Compound, Space group, System, measured, Theory, Result
Nb2CrMn, Fm-3m, -, -, r2SCAN, mean density of states in a window of roughly ±0.2 eV centred on EF 0.821 states/eV per atom; mean magnitude of the group velocity on the Fermi surface 3.983 10⁵ m/s; G_VRH 85.82 GPa; polycrystalline Young's modulus (Hill) 228.2 GPa; elastic tensor component C11 413.2 GPa; elastic tensor component C12 127.8 GPa
YPd2Sn2, I4/mmm, -, -, r2SCAN, average volume per atom 22.0 Å3/atom
HfIrSi, Pnma, -, -, PBEsol, lowest zone-center optical phonon frequency (negative if imaginary) 91.50 cm^-1
rhombohedral S, R-3, -, -, DD-r2SCANH, calculated lowest direct bandgap 4.202 eV; median energy of optical excitations 8.272 eV
RbMgCrI6, P312, -, -, SCAN, max. atomic spin moment ms 2.870 μB
C10H14O4Ni, P-1, -, -, MVS, calculated lowest direct bandgap 1.466 eV
Ca2RuPtO6, C2/m, -, -, vdW-DF-cx, E_form -1.98 eV per atom
SrRuO3, Imma, -, -, PBEsol+DMFT, long-time d-shell moment in the paramagnet (maximum over sites) 1.207 μB; largest unscreened (instantaneous) d-shell local moment 1.852 μB; effective mass enhancement 2.552
Au3Cu, Pmmn, -, Au3Cu (Pm-3m): volume = 17.07 Å³/atom (diffraction), r2SCAN, average volume per atom 16.2 Å3/atom
C20H10F8O4, P-1, -, -, r2SCAN+D3(BJ), electron band mass 4.13 m₀
Pd3Zn, Cmmm, on the lattice of Pd3Au, -, HSE06, calculated bandgap energy 0.00 eV
Ca6In2O, Fm-3m, ε_biax = +1% in the (110) plane, -, SevenNet-0 (machine-learned potential), average volume per atom 28.9 Å3/atom